As measured, TaS2 (Fmm2) has a volume of 35.06 Å³/atom (diffraction). 3R-tantalum disulfide was studied in BEEF-vdW, where its cell volume per atom equals 21 Å3/atom. Within MACE-MPA-0 (machine-learned potential), Ni3Co4 (space group I4/mmm, no. 139) is found to have a cell volume per atom of 11 Å3/atom. Al4Ag (space group R-3m, no. 166) (uniaxial strain ∥ [1-100]: -1.2%) was studied in r2SCAN, where its cell volume per atom equals 16 Å3/atom. When MnAlGe (P4/nmm) is measured, the volume is 15.15 Å³/atom (diffraction). manganese aluminum germanide (space group Pmmn, no. 59) (moments alternating up-down-up-down) was studied in r2SCAN (remark: doubtful), where its cell volume per atom equals 16 Å3/atom. Within r2SCAN+rVV10, MnPt2Se6 (space group C2/m) (spins alternating (001) planes) is found to have a cell volume per atom of 22 Å3/atom. Within r2SCAN+D3(BJ), LiRb2AsF6 (space group Fm-3m, no. 225) (uniaxial strain ∥ [001]: -3.6%) is found to have a cell volume per atom of 14 Å3/atom. Within EAM (force field), PtCo4Fe5 (space group P4/mmm, no. 123) (remark: doubtful: it relaxed to a cell whose proportions differ from the given one's by over 8%) is found to have a cell volume per atom of 11 Å3/atom. As measured, SrCrF4 (I4/mcm) has a volume of 14.64 Å³/atom (diffraction). SrCrF4 (space group I4/mcm) (no spin) was studied in PBEsol (remark: doubtful: it relaxed to a cell whose proportions differ from the given one's by over 8%), where its cell volume per atom equals 14 Å3/atom.